crystal & space group & system & functional & result & experimental value \\
\hline
Ba2N2I & C2/c & - & PET-OMat-S (machine-learned potential) & lowest optical phonon at the zone centre (negative if imaginary) 51.40 cm⁻¹ & - \\
In3GaSe4 & No. 160 & +1.6% uniaxial deformation along [11-20] & r2SCAN+D3(BJ) & lowest optical phonon at the zone centre (negative if imaginary) 16.80 cm⁻¹ & - \\
MgCdHgSe3 & No. 8 & - & PBEsol & lowest optical phonon at the zone centre (negative if imaginary) 30.08 cm⁻¹ & - \\
SnCdS2 & No. 164 & - & r2SCAN & lowest optical phonon at the zone centre (negative if imaginary) 29.42 cm⁻¹ & - \\
Hf4PbGe & No. 97 & - & LDA & lowest optical phonon at the zone centre (negative if imaginary) 51.28 cm⁻¹ & - \\
TlMgInCl6 & No. 149 & - & r2SCAN & lowest optical phonon at the zone centre (negative if imaginary) 39.97 cm⁻¹; mean electronic relative permittivity 2.989; long-wavelength refractive index (mean over directions) 1.729; birefringence (extraordinary less ordinary index) -0.006 & - \\
In2AlAs2Bi & No. 8 & constrained to the In2AlAs2Sb lattice & PET-OMat-S (machine-learned potential) & lowest optical phonon at the zone centre (negative if imaginary) 33.61 cm⁻¹ & - \\
YAg2GaS4 & I-4 & on the lattice of ScAg2GaS4 & HSE12s & lowest optical phonon at the zone centre (negative if imaginary) 24.86 cm⁻¹ & - \\
RuWCN & No. 38 & - & SevenNet-0 (machine-learned potential) & lowest optical phonon at the zone centre (negative if imaginary) -94.51 cm⁻¹ & - \\
NbPd3Zn2 & No. 123 & - & MACE-MPA-0 (machine-learned potential) & lowest optical phonon at the zone centre (negative if imaginary) 77.54 cm⁻¹ & - \\
chalcostibite CuSbS2 & Pnma & -2.4% biaxial strain in the (100) plane & PBEsol & lowest optical phonon at the zone centre (negative if imaginary) 30.65 cm⁻¹; mean lattice thermal conductivity at 300 K 3.964 W/(m K); mean lattice thermal conductivity at 300 K with a single isotope of each element 3.983 W/(m K) & unstrained CuSbS2 (Pnma): thermal conductivity = 1.5 W/(m K) (300 K) \\
Na3LuBr6 & No. 146 & - & r2SCAN & lowest optical phonon at the zone centre (negative if imaginary) 49.84 cm⁻¹; mean electronic relative permittivity 2.904; long-wavelength refractive index (mean over directions) 1.704; birefringence (extraordinary less ordinary index) 0.004 & - \\
Y2In2Se & No. 166 & - & PBEsol & lowest optical phonon at the zone centre (negative if imaginary) 106.2 cm⁻¹; resistivity from phonons at 300 K (in the basal plane) 37.87 μΩ cm; resistivity from phonons at 300 K (along c) 30.14 μΩ cm; electron-phonon coupling constant λ 0.255; electrons' mean free path at 300 K 11.63 nm & - \\
AlInSbBi & No. 25 & - & r2SCAN & lowest optical phonon at the zone centre (negative if imaginary) 41.58 cm⁻¹ & - \\
Cu2CdVS2Se2 & No. 42 & - & SevenNet-0 (machine-learned potential) & lowest optical phonon at the zone centre (negative if imaginary) 45.18 cm⁻¹ & - \\
ScNbCo4 & No. 216 & +2% biaxial (110) strain at constant perpendicular cell length & HSE06 & lowest optical phonon at the zone centre (negative if imaginary) 46.65 cm⁻¹ & - \\
Rb2PdF5 & No. 123 & P = 2.5 GPa & HSE12s & lowest optical phonon at the zone centre (negative if imaginary) 64.89 cm⁻¹ & - \\
3R-MoSe2 & No. 160 & -3% [11-20] uniaxial strain, lateral dimensions fixed & rVV10 & lowest optical phonon at the zone centre (negative if imaginary) 159.0 cm⁻¹ & - \\
ScAlN2 & No. 115 & biaxially strained by -2% in the (001) plane & r2SCAN & lowest optical phonon at the zone centre (negative if imaginary) 266.4 cm⁻¹; mean lattice thermal conductivity at 300 K 95.43 W/(m K); lattice thermal conductivity across the c axis at 300 K 112.0 W/(m K); lattice thermal conductivity along the c axis at 300 K 62.35 W/(m K); mean lattice thermal conductivity at 300 K with a single isotope of each element 95.50 W/(m K) & - \\
ZrAuAg2 & No. 139 & - & PET-OMat-S (machine-learned potential) & lowest optical phonon at the zone centre (negative if imaginary) 92.60 cm⁻¹ & - \\
In2BiSbS4 & No. 10 & - & PBEsol & lowest optical phonon at the zone centre (negative if imaginary) -38.70 cm⁻¹ & - \\
Rb4MgP2 & R-3m & - & PBEsol & lowest optical phonon at the zone centre (negative if imaginary) 38.04 cm⁻¹ & - \\
Sc3Hf2AlRh6 & No. 71 & biaxially strained by -1.2% in the (010) plane & r2SCAN & lowest optical phonon at the zone centre (negative if imaginary) 91.05 cm⁻¹ & - \\
SrAg2PbCl6 & No. 148 & P = 1.5 GPa & PBEsol & lowest optical phonon at the zone centre (negative if imaginary) 33.72 cm⁻¹; mean electronic relative permittivity 4.000; long-wavelength refractive index (mean over directions) 2.000; birefringence (extraordinary less ordinary index) 0.071 & - \\